Simulation summary

Li₂AuGa (space group F4̄3m, #216), at 15 GPa; r²SCAN; lowest zone-center optical phonon frequency (negative if imaginary) 183.0 cm⁻¹
CrNiSe₂ (space group P3̄m1, #164); PET-OMat-S (machine-learned potential); V/N 16.7 Å3/atom
L12 Pt₃Zn (space group Pm3̄m, #221); PW91; V/N 15.3 Å3/atom; vs observed: volume = 14.75 Å³/atom (diffraction)
Li₃V₃S₅Se (space group Cm, #8), -1.5% biaxial strain in the (001) plane; GGA-PBEsol; unit cell dimension a 16.88 Å; length of lattice vector b 3.248 Å; lattice constant c 6.361 Å; mass density 3.933 g/cm^3; mean nearest-neighbor separation 2.358 Å; minimum first-shell distance around S 2.223 Å
Zn₃S₂Se (space group I4̄m2, #119), -1% biaxial strain in the (001) plane; GGA-PBEsol (remark: without LO-TO splitting); top zone-centre optical mode 326 cm⁻¹
BaMn₂SbBi (space group P3m1, #156); MACE-MPA-0 (machine-learned potential); shear modulus (VRH average) 12.50 GPa; isotropic Young's modulus in the Voigt–Reuss–Hill (VRH) scheme 33.21 GPa; elastic stiffness c11 47.87 GPa; elastic stiffness c12 15.16 GPa; elastic stiffness c13 26.40 GPa; elastic stiffness c33 71.22 GPa
Bi₂Se₂Te, 2D slab, -2% biaxial strain in its plane; GGA-PBE (remark: without LO-TO splitting); top zone-centre optical mode 173 cm⁻¹
Mg₄As₂Te (space group P6̄m2, #187); PBEsol+SOC (remark: doubtful); hole eff. mass (directional harmonic avg.) 0.437 m_e
CuAlO₂ (space group P3m1, #156); GGA-PBEsol; formation energy from the elements -1.65 eV/atom
tetragonal BaTiO3 (space group P4mm); WC; theoretical Eg^dir 2.296 eV; vs observed: smallest direct gap = 3.05 eV (tetragonal, single crystal, 298 K, from k^2 extrapolation, optical absorption edge)
Cd2SSe (space group P3m1), -2.4% biaxial strain in the (0001) plane; DFT-LDA; theoretical band-gap energy 0.34 eV
Cu₂PbO₂ (space group C2/c, #15), +4.5% shear strain between [100] and [010]; GGA-PBE; mean nearest-neighbor separation 1.954 Å; minimum first-shell distance around Pb 2.312 Å; first-shell Pb bond distance (max.) 2.546 Å
Ni₂CuAl₃ (space group Pm, #6); GGA-PBE; density of states N(E) averaged over approximately EF ± 0.2 eV 0.424 states/eV per atom
Sr₂AgO₄ (space group I4/mmm, #139), +1.5% uniaxial strain along [100], other dimensions held; GGA-PBE (remark: doubtful); density of states N(E) averaged over approximately EF ± 0.2 eV 0.196 states/eV per atom
L10 FePt (space group P4/mmm), -0.5% biaxial strain in the (001) plane; DFT-LDA; theoretical band-gap energy 0.00 eV
ordered In₀.₅Al₀.₅P (space group R3̄m, #166); MACE-MPA-0 (machine-learned potential); V/N 18.6 Å3/atom
FeC₂N₂S₂ (space group C2/m, #12); DFT-LDA (remark: doubtful); formation energy from the elements -0.02 eV/atom
ZrSiC₂ (space group P3m1, #156); GGA-PBEsol; hole eff. mass (directional harmonic avg.) 0.624 m_e
Y₂In₃N₅ (space group R3̄m, #166); GGA-PBEsol; conduction-band effective mass 0.15 m_e
tetragonal CaMnO₃; GGA-PBE (remark: doubtful); conduction-band effective mass 0.37 m_e
GeC (space group P6₃/mmc, #194), started as NiAs type; DFT-LDA; density of states N(E) averaged over approximately EF ± 0.2 eV 0.259 states/eV per atom; mean Fermi speed 6.680 10⁵ m/s
Zr₂Fe₃Ge (space group P6₃/mmc, #194), spins alternating (0001) planes; GGA-PBE; V/N 14.8 Å3/atom
ordered InP₀.₅Sb₀.₅ (space group P3m1, #156), +0.5% biaxial strain in the (11-20) plane; GGA-PBEsol; unit cell dimension a 4.380 Å; lattice constant c 7.256 Å; mass density 5.290 g/cm^3; mean nearest-neighbor separation 2.627 Å; minimum first-shell distance around In 2.560 Å; first-shell In bond distance (max.) 2.833 Å
Zr₃Si₃N₈ (space group P6̄, #174); MACE-MPA-0+D3(BJ) (machine-learned potential); shear modulus (VRH average) 16.06 GPa; isotropic Young's modulus in the Voigt–Reuss–Hill (VRH) scheme 46.02 GPa; elastic stiffness c11 128.5 GPa; elastic stiffness c12 115.2 GPa; elastic stiffness c13 78.55 GPa; elastic stiffness c33 239.9 GPa
hexagonal CdSe, -0.5% uniaxial strain along [0001]; GGA-PBE; avg. transverse strain εT 0.152 %
cubic CsSnBr₃ (space group Pm3̄m, #221); GW (G₀W₀@PBE); theoretical Eg^dir 0.963 eV
NbN (space group P63mc); GGA-PBEsol (remark: doubtful: it includes the strain energy of another functional's geometry); total energy with respect to the NaCl-type structure 283.6 meV atom⁻¹
MgCd₂Zn₂Te₅ (space group Imm2, #44), +1% biaxial strain in the (001) plane; GGA-PBEsol; unit cell dimension a 4.492 Å; length of lattice vector b 4.498 Å; lattice constant c 31.36 Å; mass density 5.336 g/cm^3; mean nearest-neighbor separation 2.713 Å; minimum first-shell distance around Mg 2.774 Å
ZrTiV2O8 (space group C222), -1% uniaxial strain along [100]; GGA-PBEsol; V/N 11.7 Å3/atom
LaAlGe (space group I4₁md, #109), -0.75% uniaxial strain along [110]; GGA-PBE (remark: doubtful); density of states N(E) averaged over approximately EF ± 0.2 eV 0.226 states/eV per atom
ScInAlGaN₄ (space group Imma, #74), +1.6% biaxial strain in the (010) plane, other dimensions held; GGA-PBEsol; strain energy per atom 8.227 meV atom⁻¹; avg. in-plane stress (+ = tension) 7.956 GPa
PbSiO₃ (space group Pm3̄m, #221), +0.8% biaxial strain in the (111) plane; GGA-PBE (remark: without LO-TO splitting); top zone-centre optical mode 514 cm⁻¹